Simulation summary

Mn2Ge3 (P-3m1) by r2SCAN => incompressibility 64 GPa
BaCeF6 (Cmme) by r2SCAN+U => incompressibility 47 GPa
LuHfS2 (P63/mmc) by PBE => incompressibility 121 GPa
Hf2Ni2Sn (P42/mnm) by r2SCAN => incompressibility 155 GPa
NaCl-type cerium nitride by PBE => incompressibility 142 GPa [measured: bulk modulus 153 GPa (X-ray diffraction under pressure)]
BaPt4Se6 (C2/m) by r2SCAN => incompressibility 40 GPa
CrCoB (Pnma) by r2SCAN => incompressibility 222 GPa
AlB2-type magnesium diboride by PBE => incompressibility 148 GPa [measured: bulk modulus 151 GPa]
NaTi2VO6 (Cmcm) by r2SCAN+rVV10 => incompressibility 83 GPa
TaNi2Be (Fm-3m) by r2SCAN => incompressibility 212 GPa
Li3Pb (Fm-3m) by r2SCAN => incompressibility 27 GPa
LuPS (Pnma) by r2SCAN => incompressibility 99 GPa
NaCa4(BO3)3 (Ama2) by r2SCAN => incompressibility 91 GPa
RbBiCo2O6 (Cmcm), spin-paired calculation by r2SCAN+rVV10 => incompressibility 66 GPa
EuCo5P3 (Cmcm) by PBE => incompressibility 174 GPa
LaZrSe2 (R-3m) by r2SCAN => incompressibility 92 GPa